crystal; space group; case; functional; remark; highest phonon wavenumber at q = 0 (without LO–TO splitting) [cm-1]; measured
rhombohedral MgCd₃S₂Se₂; R3m, No. 160; -; PET-OMAD-S (machine-learned potential); without LO-TO splitting; 354; -
monoclinic ScPS₂Se₂; C2, No. 5; -; PET-OMat-S+D3(BJ) (machine-learned potential); without LO-TO splitting; 551; -
B3 beryllium monosulfide; -; -; DFT-r2SCAN; without LO-TO splitting; 564; -
tetragonal BAl₄As₄Sb; I4̄m2, No. 119; -; DFT-r2SCAN; without LO-TO splitting; 562; -
tetragonal WCu₂Al; P4mm, No. 99; -; DFT-PBEsol; without LO-TO splitting; 332; -
rhombohedral indium(II) sulfide; R3̄m, No. 166; ε_biax = -2% in the (0001) plane; r2SCAN+D3(BJ); without LO-TO splitting; 310; unstrained InS (Pnnm): highest zone-centre phonon 317.6 cm⁻¹ (single crystal, 300 K, Raman scattering)
orthorhombic La₆Cu₃Ni; Amm2, No. 38; +1% axial strain along [010] at fixed cross-section; DFT-r2SCAN; without LO-TO splitting; 118; -
tetragonal PtAl₅; I4/mcm, No. 140; -; DFT-PBEsol; without LO-TO splitting; 455; -
Ga2SiS; I-42d; +2% uniaxial strain along [100], other dimensions held; DFT-r2SCAN; without LO-TO splitting; 404; -
cubic PtCu₃; Pm3̄m, No. 221; ε_biax = -1.2% in the (001) plane; DFT-HSE06; without LO-TO splitting; 230; -
tetragonal La₂GaTe; P4/mmm, No. 123; -; DFT-PBEsol; without LO-TO splitting; 164; -
monoclinic Ga₂In₂As₂PSb; P2, No. 3; -; SevenNet-l3i5 (machine-learned potential); without LO-TO splitting; 306; -
TaPd6Al; P4/mmm; -; PET-OMat-S (machine-learned potential); without LO-TO splitting; 217; -
tetragonal Ta₃Sc₂Zn; P4/mmm, No. 123; -; PET-OMat-S (machine-learned potential); without LO-TO splitting; 194; -
rhombohedral PtCoO₂; R3̄m, No. 166; ε_biax = -1.2% in the (0001) plane; PET-MAD-S 1.6 (machine-learned potential); without LO-TO splitting; 719; unstrained PtCoO2 (delafossite, R-3m): highest zone-centre phonon 728 cm⁻¹ (A1g, highest of Raman-active modes only, Raman scattering)
tetragonal Zn₂Sc₂Zr; I4/mmm, No. 139; -; DFT-PBEsol; without LO-TO splitting; 197; -
cubic Ce₃YO; Pm3̄m, No. 221; external pressure of 0.5 GPa; DFT-PBEsol; without LO-TO splitting; 381; -
Hg8SeTe7; P-42m; -; Stillinger-Weber (force field); without LO-TO splitting; 197; -
tetragonal BaHgAsH; P4/nmm, No. 129; -; PET-MAD-S 1.6 (machine-learned potential); without LO-TO splitting; 741; -
monoclinic Ga₂Al₂P₃Sb; C2, No. 5; external pressure of 6 GPa; DFT-r2SCAN; without LO-TO splitting; 477; -
trigonal Sn₂SiC; P3m1, No. 156; -; DFT-r2SCAN; without LO-TO splitting; 544; -
tetragonal HfAg₂; P4/nmm, No. 129; -; DFT-r2SCAN; without LO-TO splitting; 165; -
orthorhombic LiGaSeS; I2₁2₁2₁, No. 24; ε_biax = -0.75% in the (001) plane; HSEsol; without LO-TO splitting; 383; -
tetragonal CaHfPt₂Sn; I4̄m2, No. 119; -; DFT-PBEsol; without LO-TO splitting; 189; -